We ran r²SCAN on Ag4PtAu (P-3m1) (1/1 superlattice) and found that its density of states within about 0.4 eV of the Fermi energy is 0.299 states/eV per atom.

We ran r²SCAN on LaYFe2C4 (P1) (2 + 2 superlattice) and found that its density of states within about 0.4 eV of the Fermi energy is 0.400 states/eV per atom, its degree of spin polarisation around E_F is -44.33 % and its largest local magnetic moment (spin contribution) is 1.684 Bohr magnetons.

We ran GGA-PBEsol on Ba8PbGeP2 (P4/mmm) (1/1 superlattice) and found that its density of states within about 0.4 eV of the Fermi energy is 0.645 states/eV per atom, its Voigt–Reuss–Hill shear modulus is 9.77 GPa, its polycrystalline Young's modulus (Hill) is 26.03 GPa, its c11 is 39.88 GPa, its c12 is 24.05 GPa and its c13 is 12.90 GPa.

We ran SCAN on SrLaAu4Sn4 (P4mm) (1 + 1 superlattice) and found that its density of states within about 0.4 eV of the Fermi energy is 0.360 states/eV per atom.

When AuIn2Sn2Sb (P2/m) (1/1 superlattice) is calculated with LDA, the density of states within about 0.4 eV of the Fermi energy is 0.420 states/eV per atom.

We ran OFR2 on PtCu3 (R-3m) and found that its density of states within about 0.4 eV of the Fermi energy is 0.346 states/eV per atom.

When FeB-type TiSi (Pnma) is calculated with GGA-PBEsol, the density of states within about 0.4 eV of the Fermi energy is 0.401 states/eV per atom.

We ran r²SCAN on Zr2CuRh (Cmmm) (2 + 2 superlattice) and found that its density of states within about 0.4 eV of the Fermi energy is 0.778 states/eV per atom, its degree of spin polarisation around E_F is -6.00 % and its largest local magnetic moment (spin contribution) is 0.328 Bohr magnetons.

When IrRhSi2 (P21/m) (1/1 superlattice) is calculated with SG4, the density of states within about 0.4 eV of the Fermi energy is 0.317 states/eV per atom.

When LaYScGaC (Pmmm) (3/3 superlattice) is calculated with GGA-PBEsol, the density of states within about 0.4 eV of the Fermi energy is 0.566 states/eV per atom.

We ran rev-vdW-DF2 on Hf2ZrSnS7Te (Cm) (1/1 superlattice) and found that its density of states within about 0.4 eV of the Fermi energy is 0.130 states/eV per atom.

When HfLi2Au2Hg (Cm) is calculated with rVV10, the density of states within about 0.4 eV of the Fermi energy is 0.399 states/eV per atom.

When ErPdAsP (P4/nmm) is calculated with PBEsol+SOC, the density of states within about 0.4 eV of the Fermi energy is 1.613 states/eV per atom, the largest local magnetic moment (spin contribution) is 2.388 Bohr magnetons and the max. abs. orbital moment on a single atom is 3.156 Bohr magnetons.

We ran LAK on ordered Zr0.5Hf0.25Ti0.25Si (Pm) (1/1 superlattice) and found that its density of states within about 0.4 eV of the Fermi energy is 0.299 states/eV per atom.

When Ta2Ti2WRu3 (P4/mmm) (4 + 4 superlattice) is calculated with HISS+SOC, the density of states within about 0.4 eV of the Fermi energy is 0.345 states/eV per atom.

We ran GGA-PBEsol on Sc6AsPS4 (Pmmm) (1/1 superlattice) and found that its density of states within about 0.4 eV of the Fermi energy is 0.424 states/eV per atom.

When marcasite-type OsN2 is calculated with LAK, the density of states within about 0.4 eV of the Fermi energy is 0.305 states/eV per atom.

When AlB2-type HfB2 (P6/mmm) is calculated with optB88-vdW, the density of states within about 0.4 eV of the Fermi energy is 0.099 states/eV per atom, the Voigt–Reuss–Hill shear modulus is 236.7 GPa, the polycrystalline Young's modulus (Hill) is 541.0 GPa, the c11 is 588.6 GPa, the c12 is 69.83 GPa and the c13 is 129.2 GPa. In the lab, HfB2 (P6/mmm) shows a shear modulus of 223 GPa (ceramic) and a Young's modulus of 500 GPa (polycrystal).

When TaWRu4In2 (R-3m) (1/1 superlattice) is calculated with r²SCAN, the density of states within about 0.4 eV of the Fermi energy is 0.818 states/eV per atom.

When ordered MoSi0.5Ge1.5 (Amm2) is calculated with SCAN, the density of states within about 0.4 eV of the Fermi energy is 0.151 states/eV per atom.

We ran LAK on Cu3Ni3Sn2 (P-6m2) (1 + 1 superlattice) and found that its density of states within about 0.4 eV of the Fermi energy is 0.514 states/eV per atom.

We ran BEEF-vdW on AuZn3 (I4/mmm) and found that its density of states within about 0.4 eV of the Fermi energy is 0.296 states/eV per atom.

We ran HSE on CoIrAl2 (P4/mmm) (4/4 superlattice) and found that its density of states within about 0.4 eV of the Fermi energy is 0.224 states/eV per atom, its degree of spin polarisation around E_F is 6.93 % and its largest local magnetic moment (spin contribution) is 1.046 Bohr magnetons.

When Co3Ni (C2/m) is calculated with LAK, the density of states within about 0.4 eV of the Fermi energy is 0.873 states/eV per atom, the degree of spin polarisation around E_F is -72.54 % and the largest local magnetic moment (spin contribution) is 1.937 Bohr magnetons.

We ran BLYP on AgAuCu4 (C2/m) (2/2 superlattice) and found that its density of states within about 0.4 eV of the Fermi energy is 0.273 states/eV per atom.

We ran vdW-DF3-opt1 on AuAg (R-3m) and found that its density of states within about 0.4 eV of the Fermi energy is 0.275 states/eV per atom.

When ordered Ba0.25Sr0.75InAs0.5P0.5 (I4mm) (1/1 superlattice) is calculated with HISS, the density of states within about 0.4 eV of the Fermi energy is 0.174 states/eV per atom.

We ran r²SCAN on SnAu (P6/mmm) (3/3 superlattice) and found that its density of states within about 0.4 eV of the Fermi energy is 0.424 states/eV per atom.

We ran GGA-PBEsol on Hf3SnN (Cmcm) and found that its density of states within about 0.4 eV of the Fermi energy is 0.482 states/eV per atom.

We ran r²SCAN on Y2Co3RuGe4 (P-4m2) and found that its density of states within about 0.4 eV of the Fermi energy is 0.531 states/eV per atom, its degree of spin polarisation around E_F is 10.57 % and its largest local magnetic moment (spin contribution) is 0.712 Bohr magnetons.

We ran MS-B86bl on Sr2AgPdAu8 (P-6m2) (2/2 superlattice) and found that its density of states within about 0.4 eV of the Fermi energy is 0.339 states/eV per atom.

We ran HSE on Lu2SbAs (R-3m) and found that its density of states within about 0.4 eV of the Fermi energy is 0.102 states/eV per atom.